{"formula": "Ba2Ge2Bi", "sg": "P21/m, #11", "xc": "r2SCAN meta-GGA", "calculated band gap [eV]": 0.43}
{"formula": "BeMoSiO6", "sg": "P1, #1", "xc": "HSE06 hybrid DFT", "calculated direct band gap [eV]": 4.40}
{"formula": "Mn2FeBe", "sg": "Imm2", "case": "(112) surface", "xc": "r2SCAN meta-GGA", "specific surface energy [J/m^2]": 2.02}
{"formula": "La2Be2GeSi", "sg": "P-6m2, #187", "xc": "r2SCAN meta-GGA", "net magnetic moment μ [μB/atom]": 0.24}
{"formula": "GaSi5", "sg": "Pmma", "xc": "r2SCAN meta-GGA", "net magnetic moment μ [μB/atom]": 0.00}
{"formula": "Mn3B4", "sg": "Immm, #71", "case": "double counting: fixed, bands: r2scan, kelvin: 600", "xc": "r2SCAN+DMFT at 600 K with a fixed double counting, paramagnetic", "E_g (DMFT, paramagnetic) [eV]": 0.0, "long-time local moment from DMFT [μ_B]": 1.34, "instantaneous local moment from dynamical mean-field theory [μ_B]": 2.27, "experiment": "Mn3B4 (Immm): band gap 0 eV (metallic, no gap)"}
{"formula": "Ni3AlO6", "sg": "R3, #146", "xc": "r2SCAN meta-GGA", "remark": "the magnetic order is undecided", "maximum on-site magnetic moment [μ_B]": 1.18, "μ_0M_s [T]": 0.39, "absolute value of the spin polarization at E_F [%]": 100, "magnetic energy difference ΔE = E_other − E_FM (lowest-energy other order) [meV per magnetic atom]": 1}
{"formula": "ZrAs2O5", "sg": "C2/m, #12", "xc": "r2SCAN+rVV10", "volume per atom [Å3/atom]": 12.4}
{"formula": "GeS2", "sg": "Fd-3m", "xc": "r2SCAN meta-GGA", "mass per unit volume [g/cm^3]": 3.86, "energy above the lowest-energy combination of other phases [meV atom⁻¹]": 164, "E_coh [eV per atom]": 3.50, "experiment": "GeS2 (orthorhombic, Fdd2): density 2.94 g/cm³ (single crystal); GeS2 (phase not stated): cohesive energy 3.63 eV per atom (heats of formation)"}
{"formula": "Sc9Ti16N30", "sg": "C2/m, #12", "xc": "r2SCAN meta-GGA", "volume per atom [Å3/atom]": 10.9}
{"formula": "Y2Rh3AuCd2", "sg": "P-4m2", "xc": "r2SCAN+rVV10", "net magnetic moment μ [μB/atom]": 0.00}
{"formula": "monoclinic CuF2", "sg": "P21/c", "xc": "r2SCAN meta-GGA", "maximum on-site magnetic moment [μ_B]": 0.74, "μ_0M_s [T]": 0.00, "magnetic energy difference ΔE = E_other − E_FM (lowest-energy other order) [meV per magnetic atom]": -26, "experiment": "ordered moment 0.75 μB (monoclinic distorted rutile, for Cu, neutron powder diffraction)"}
{"formula": "NbOF", "sg": "P-1, #2", "case": "spin-unpolarized", "xc": "r2SCAN meta-GGA", "volume per atom [Å3/atom]": 13.0}
{"formula": "SrBS3", "sg": "P-1, #2", "case": "spin-unpolarized", "xc": "r2SCAN meta-GGA", "mass per unit volume [g/cm^3]": 2.84, "E_coh [eV per atom]": 4.57}
{"formula": "Ba(VO)2(AsO4)2", "sg": "Cc, #9", "xc": "r2SCAN+U", "volume per atom [Å3/atom]": 13.1}
{"formula": "Sb2F5", "sg": "C2, #5", "xc": "r2SCAN+rVV10", "volume per atom [Å3/atom]": 16.1}